First-principles data

| Crystal | Symmetry | System | Functional | Remark | Result | experiment |
|---|---|---|---|---|---|---|
| rock-salt GeC | Fm-3m | (001) surface, 6.5 Å film | WC | doubtful: it includes the strain energy of another functional's geometry | surface energy 0.9 J/m² | - |
| F₃Li₂N₃Nb₂ | C2 | - | r²SCAN | - | formation energy -2.0 eV per atom | - |
| Cs2NaCl3 | P-3m1 | neutral Cl vacancy (3-fold site), 24-atom cell | GGA-PBEsol | doubtful: the moment doesn't fit the electron count, so bands are partly filled on this k-mesh | net spin moment of the cell 0.889 μB; largest spin moment on one atom 0.010 μB | - |
| HfO₄Si | Cmmm | - | MACE-MPA-0 (machine-learned potential) | - | formation energy -3.1 eV per atom | HfO4Si (hafnon (zircon structure), I41/amd): formation enthalpy -2050.6 kJ/mol, or -3.5422 eV/atom (298 K, drop solution calorimetry) |
| NiCo2Ge2 | P3m1 | neutral B interstitial, 30-atom cell | LDA | - | largest shift of a host atom 2.103 Å | - |
| LiBiO3 | R-3 | neutral Li interstitial, 40-atom cell, from the pure elements | rev-vdW-DF2 | doubtful: it includes the strain energy of another functional's geometry | formation energy -2.7 eV | - |
| Al₂InN₄Y(112̄0) slab | P3m1 | 8.5 Å thick | GGA-PBE | - | mean distance to the nearest neighbour 1.945 Å; distance between the film's outermost nuclei 7.397 Å; shortest distance between two atoms 1.810 Å | - |
| AsB₂GaN₂(010) slab | Cm | 7.5 Å thick | LDA | - | ionization energy 5.3 eV | - |
| ordered In₀.₇₅Ga₀.₂₅N | P3m1 | neutral v_In (site 1 of 6), 48-atom supercell, elemental reference states | GGA-PBEsol | - | formation energy 6.4 eV | - |
| SnSi3Ge4 | P-43m | neutral Sn-on-Si antisite, 32-atom cell, from the pure elements | LDA | doubtful: it includes the strain energy of another functional's geometry | formation energy -0.1 eV | - |
| marcasite-type As₂Ni | - | - | WC | - | density of states within about 0.2 eV of the Fermi level 0.392 states/eV per atom | - |
| CN₂Nb₂Ta | P6̄m2 | +1.5% biaxial strain in the (0001) plane, indexed on the ordered cell | optB88-vdW | - | density of states within about 0.4 eV of the Fermi level 0.398 states/eV per atom | - |
| ordered Ga₀.₅Al₀.₅N | P3m1 | - | LDA | - | volume 11 Å³ per atom | - |
| antifluorite GeMg₂ | - | - | r²SCAN | - | longitudinal speed of sound in a polycrystal 6.282 km/s; transverse speed of sound in a polycrystal 3.994 km/s; elastic Debye temperature 470.3 K | Debye temperature 492 K (from elastic constants measured by sound velocities at 80-300 K) |
| ordered Ga₀.₇₅Al₀.₂₅P | Pmm2 | neutral Al_Ga (site 2 of 2), 32-atom supercell, elemental reference states | GGA-PBE | doubtful: it includes the strain energy of another functional's geometry | formation energy -0.5 eV | - |
| Bi₄SSb₄Se₃Te₈ | - | 2D sheet | HSEsol | doubtful: it includes the strain energy of another functional's geometry | energy of mixing from BiSbSeTe2 and BiSbSTe2 as such sheets -0.069 meV/atom | - |